{"formula": "Ga₂PBi (110)", "sg": "I4̄2d", "case": "10.4 Å thick layer", "xc": "r2SCAN meta-GGA", "ionization energy [eV]": 4.78}
{"formula": "GaS", "sg": "C2/m", "case": "sheet, 3 layers", "experiment": "GaS (P63/mmc): ionisation energy = 6.5 eV (ultraviolet photoemission in ultrahigh vacuum)", "xc": "MS1", "ionization energy [eV]": 5.89}